DFT results

Within PET-OMat-S (machine-learned potential), CoFe in R-3m is found to have an energy per atom referenced to the CsCl-type structure of 115.7 meV atom⁻¹.
Within PBE, HfZr2CN2 in I4mm (+2.4% biaxial strain in the (001) plane) is found to have a V/N of 12.8 Å³/atom.
Sr₂TiSnO₆ in P4/mmm (at 7.5 GPa) was studied in MACE-MPA-0 (machine-learned potential), where its V/N equals 12.5 Å³/atom.
Co₂NbOsO₇ in Cc was studied in r2SCAN, where its maximum atom-resolved spin moment equals 2.620 μB.
Within r2SCAN, Na₂PdI₆ in I4/mmm (remark: doubtful: the gap is so narrow that the bands may be inverted) is found to have a directional harmonic mean hole mass ⟨1/m_h*⟩⁻¹ of 0.908 mₑ.
Re₂WMoTe₈ in Pm (at 1.5 GPa) was studied in PBE+D3(BJ), where its density of states within about 0.4 eV of the Fermi energy equals 0.410 states/eV per atom.
Within PBEsol, Ga₃AlN₂As₂ in Cmm2 is found to have a volumetric mass density of 5.299 g/cm3, an average nearest-neighbor distance ⟨d_NN⟩ of 2.101 Å, a unit-cell parameter a of 7.117 Å, a length of lattice vector b of 7.185 Å, a c lattice constant of 5.074 Å and an average distance from the As site to its 4 nearest neighbors of 2.372 Å.
Within PBE, Ga₇P₄Sb₃ in Cm (Cm order with 57% unlike pairs) is found to have an E_form of -0.26 eV atom⁻¹.
cubic tricesium antimonide in Fm-3m (at 0.5 GPa) was studied in PET-OMAD-S (machine-learned potential), where its V/N equals 44.2 Å³/atom.
Within GFN1-xTB (tight binding), C in R-3m (+1% biaxial strain in the (0001) plane) is found to have a V/N of 8.8 Å³/atom. When unstrained C (Fd-3m) is measured, the volume is 5.67 Å³/atom (diffraction).
CuCo₂AlO₄ in C2/m (+2% biaxial strain in the (001) plane, other dimensions held) was studied in PBE, where its average nearest-neighbor distance ⟨d_NN⟩ equals 1.922 Å, its shortest Al nearest-neighbour distance equals 1.910 Å and its distance from aluminum to the furthest atom in its first coordination sphere equals 1.910 Å.
Within LAK, MnBi₂S₄ in R-3m is found to have a CBM effective mass of 0.30 mₑ.